Computed values

In$_{2}$AsPSe$_{8}$ (P1) | rVV10 | shear modulus (Hill average): 7.99 GPa | Young's modulus (Hill average): 21.58 GPa | Poisson's ratio (Hill average): 0.351
FrPtF$_{6}$ (R-3m), biaxially strained by +2% in the (0001) plane | r²SCAN (remark: doubtful: two programs disagree under PBEsol) | volume: 19.4 Å³/atom
NiCu$_{2}$ (I4/mmm) | HSE (remark: without LO-TO splitting) | top optical phonon: 243 cm-1
MgCu2SiS3Se (Cm) | LDA | volume: 18.7 Å³/atom
CaAuAg (Imm2) | HSE | density of states within about 0.2 eV of the Fermi level: 0.314 states/eV per atom | shear modulus (Hill average): 15.54 GPa | Young's modulus (Hill average): 42.80 GPa | Poisson's ratio (Hill average): 0.377 | longitudinal speed of sound in a polycrystal: 3.096 km/s | transverse speed of sound in a polycrystal: 1.376 km/s
Zn3Ga3SbAs2S3 (Cm) | r²SCAN | mean electron mass: 0.15 m_e
InAl$_{2}$N$_{3}$ (P-3m1), ε_[11-20] = +0.8%, uniaxial | GGA-PBEsol | calculated band gap: 2.41 eV
FeSi-type manganese monosilicide | HSE (remark: doubtful) | volume: 12.6 Å³/atom; vs experiment: volume 11.84 Å³/atom (diffraction)